Calculated properties

When unstrained MgO (Fm-3m) is measured, the band gap is 7.7 eV (approximate). Within QSGW, magnesia [P3m1, trigonal] (in the ZnO lattice) is found to have a computed direct gap Eg,dir of 7.740 eV.
Measurements on Cu2ZnSnSe4 (I-4) at ambient pressure find a band gap of 1.0 eV. kesterite-type CZTSe (under 1.5 GPa pressure) was studied in HISS+SOC, where its computed direct gap Eg,dir equals 1.141 eV.
Within HSE06+D3(BJ), La4Se3OAt4 [Cm, monoclinic] is found to have a computed direct gap Eg,dir of 2.952 eV and an orientationally averaged effective hole mass (harmonic average) of 0.691 m_e.
Measurements on BN (hexagonal (layered), P63/mmc) find a smallest direct gap of 6.42 eV (film, 300 K, photocurrent excitation spectroscopy). wurtzite boron nitride (uniaxial strain ε = -2.4% along [1-100]) was studied in r²SCAN, where its computed direct gap Eg,dir equals 8.871 eV.
KNa2POS3 [Cm] (+3% biaxial strain in the (001) plane) was studied in PBEsol, where its computed direct gap Eg,dir equals 3.039 eV.
Be2PdO4 [Cmmm, orthorhombic] was studied in CAM-B3LYP, where its computed direct gap Eg,dir equals 6.771 eV.
Hg3NBr3 [Pm, monoclinic] (in the Hg3NI3 lattice) was studied in HISS+SOC, where its computed direct gap Eg,dir equals 1.844 eV.
MgCd3SeTe3 [P3m1] (-0.75% uniaxial strain along [11-20]) was studied in HSE06, where its computed direct gap Eg,dir equals 1.383 eV, its energy relative to the unstrained structure equals 0.238 meV atom⁻¹ and its uniaxial tensile stress (negative in compression) equals -0.305 GPa.
Experiment gives unstrained CaSe (phase not stated) a smallest direct gap of 4.9 eV (2 K, at X). Within evGW0@r²SCAN, calcium selenide [R3m, rhombohedral] (in the SrSe lattice) is found to have a computed direct gap Eg,dir of 3.691 eV.
Within M06-2X, MgCd2ZnO4 [R3m] is found to have a computed direct gap Eg,dir of 4.437 eV.
Al4P2AsSb [Pmm2, orthorhombic] (under 1.5 GPa pressure) was studied in HSE06, where its computed direct gap Eg,dir equals 1.291 eV.
Within PBE0, AuPbAs [R3m, rhombohedral] is found to have a computed direct gap Eg,dir of 1.201 eV.
Rb2CaCdF6 [Fm-3m, cubic] was studied in HSE06, where its computed direct gap Eg,dir equals 7.612 eV.
Within HSE06, InGa5P6 [P3m1, trigonal] is found to have a computed direct gap Eg,dir of 1.723 eV and an orientationally averaged effective hole mass (harmonic average) of 0.332 m_e.
K2HfCl2I4 [C2/m, monoclinic] (uniaxial strain ε = -1.2% along [001]) was studied in LDA, where its computed direct gap Eg,dir equals 2.054 eV.
Within rev-vdW-DF2, mercury(II) cyanamide [P21/c, monoclinic] (under biaxial strain of -1.5% in the (010) plane) is found to have a computed direct gap Eg,dir of 1.993 eV.
Within HSE06, BeZnCd4Te6 [Cm, monoclinic] is found to have a computed direct gap Eg,dir of 1.965 eV, an orientationally averaged effective hole mass (harmonic average) of 0.289 m_e, a G_VRH of 18.71 GPa, a Young's modulus (Voigt–Reuss–Hill average) of 49.08 GPa, a ν (Hill average) of 0.312 and an aggregate compressional wave velocity VP of 3.484 km/s.
BaCaMgTe3 [Cmcm, orthorhombic] (under biaxial strain of +3% in the (100) plane) was studied in HSEsol, where its computed direct gap Eg,dir equals 2.427 eV.
AlB2P2As [Imm2] (+0.5% biaxial strain in the (100) plane) was studied in HSE06, where its computed direct gap Eg,dir equals 1.000 eV, its energy relative to the unstrained structure equals 0.728 meV atom⁻¹ and its average of the two in-plane principal stresses (tension taken as positive) equals 1.592 GPa.
As measured, Bi2O3 (β, tetragonal, P-421c) has a band gap of 2.58 eV. HP-bismuth trioxide was studied in LDA, where its computed direct gap Eg,dir equals 1.603 eV.
Within revTPSS, Cd2Sn2ZnSe5 [R3m, rhombohedral] is found to have a computed direct gap Eg,dir of 0.710 eV.
Within AM05, SrGeN2O8 [C2/m, monoclinic] is found to have a computed direct gap Eg,dir of 2.892 eV.
RbBrCl2 [P63/mmc, hexagonal] was studied in HISS, where its computed direct gap Eg,dir equals 4.435 eV.
Within evGW0@r²SCAN, ordered WSe1.5Te0.5 [P3m1, trigonal] (+3% biaxial strain in (0001), no Poisson relaxation) is found to have a computed direct gap Eg,dir of 1.225 eV.